Computed values

Calculations on hexagonal LaBr₃ (P6₃/m) with PBE yield a formation energy per atom of -2.02 eV per atom. In experiments on it, the formation enthalpy is -2.371 eV/atom.
With revPBE, we obtain for Cr23C6 (Fm-3m) a formation energy per atom of -0.05 eV per atom. Experiment gives it a formation enthalpy of -328.4 kJ/mol (cubic, 298 K).
With RPBE, we obtain for chalcopyrite AgGaTe₂ a formation energy per atom of -0.31 eV per atom. When it is measured, the formation enthalpy is -140.2 kJ/mol.
Calculations on layered monoclinic GeS₂ with OFR2 yield a formation energy per atom of -0.36 eV per atom. Measurements on it find a formation enthalpy of -0.431 eV per atom (at 298 K, by fluorine bomb calorimetry).